orthorhombic NiCrO4 [#63]; CHGNet 0.3.0 (machine-learned potential) (remark: doubtful: the cell may not be fully relaxed); V/N: 12.1 Å³/atom; vs measured: volume 11.51 Å³/atom (diffraction)
tetragonal ordered Sc0.5In0.5N [#123], +2.4% uniaxial strain along [110]; DFT-LDA; lowest Γ-point phonon frequency excluding acoustic modes (imaginary reported as negative): 109.2 cm-1
cubic InBi [#225]; GGA-PBE; V/N: 32.0 Å³/atom; vs measured: InBi (P4/nmm): volume 29.88 Å³/atom (diffraction)
PbAs2O6 [P-31m]; GGA-PBEsol; single-crystal elastic constant C33: 149.2 GPa; single-crystal elastic constant C44: 45.99 GPa; ν (Hill average): 0.297; longitudinal sound velocity v_l (polycrystalline): 5.564 km/s; v_t (polycrystal): 2.991 km/s; elastic-constant Debye temperature T_D: 425.2 K
hexagonal ordered Pd2Ge0.5Si0.5 [#187]; PET-OMat-S (machine-learned potential) (remark: without LO-TO splitting); ω_max(Γ): 288 cm-1
rhombohedral AuAlI4 [#166], at 0.5 GPa; PBE+D3(BJ); electronic density of states near the Fermi level (within about 0.2 eV): 0.852 states/eV per atom
orthorhombic NaZnF3 [#62], -3% biaxial strain in the (001) plane; r²SCAN; V/N: 11.2 Å³/atom; vs measured: unstrained NaZnF3 (Pnma): volume 11.72 Å³/atom (293 K, diffraction)
L12 Ni3Ge [Pm-3m]; GGA-PBEsol; bulk modulus K: 221 GPa
cubic Ti6GaPb [#200]; MACE-MPA-0 (machine-learned potential) (remark: without LO-TO splitting); ω_max(Γ): 303 cm-1
trigonal TaNbWC3 [#156]; WC (remark: doubtful: it includes the strain energy of another functional's geometry); enthalpy of formation: -0.38 eV/atom
tetragonal TaVO5 [#129]; GGA-PBEsol; crystal density: 5.668 g/cc; mean nearest-neighbour distance: 1.739 Å; unit-cell edge length a: 6.789 Å; c: 3.965 Å; average distance from the V site to its 6 nearest neighbors: 2.250 Å
MgIn3 [P4/mmm], started as P4/mmm; GGA-PBE; lowest Γ-point phonon frequency excluding acoustic modes (imaginary reported as negative): 32.77 cm-1
tetragonal HfNbO4 [#115]; DFT-LDA; enthalpy of formation: -3.40 eV/atom
Nb [Im-3m], at 5 GPa; r²SCAN; electronic density of states near the Fermi level (within about 0.2 eV): 1.410 states/eV per atom; average electron speed at the Fermi level: 6.027 10⁵ m/s
B2 LuAu, -3% biaxial strain in the (111) plane, other dimensions held; GGA-PBE; electronic density of states near the Fermi level (within about 0.2 eV): 0.473 states/eV per atom; average electron speed at the Fermi level: 7.342 10⁵ m/s; strain energy per atom: 30.11 meV per atom; mean in-plane normal stress in the tension-positive convention: -7.684 GPa
orthorhombic ordered PbS0.25Se0.75 [#25]; DFT-LDA (remark: doubtful: the gap is so narrow that the bands may be inverted); conduction-band effective mass: 0.12 m₀
BaSrZr2O6 [P4/mmm], -0.8% uniaxial strain along [100]; GGA-PBEsol (remark: doubtful); hole effective mass (harmonic mean over directions): 1.224 m₀
K5NaTe3 [P-62m]; SevenNet-0 (machine-learned potential); lowest Γ-point phonon frequency excluding acoustic modes (imaginary reported as negative): 28.33 cm-1
orthorhombic SrTiO3 [#38]; LDA (VWN) (remark: doubtful: it includes the strain energy of another functional's geometry); total energy with respect to the R3m structure: -0.15 meV per atom
eitelite Na2MgC2O6, at 2.5 GPa; GGA-PBE; ΔV/V: -3.597 %
trigonal Cd4SSe2Te [#156], -0.5% biaxial strain in the (0001) plane; HSE; calculated bandgap: 0.60 eV
Rb3HI2 [P4/mmm]; PET-OMat-S+D3(BJ) (machine-learned potential); lowest Γ-point phonon frequency excluding acoustic modes (imaginary reported as negative): -44.17 cm-1
cubic PdMnSb [#216], on the lattice of NiMnSb; PET-OMat-S (machine-learned potential) (remark: without LO-TO splitting); ω_max(Γ): 251 cm-1
3C-GeC; GFN1-xTB (tight binding); V/N: 12.4 Å³/atom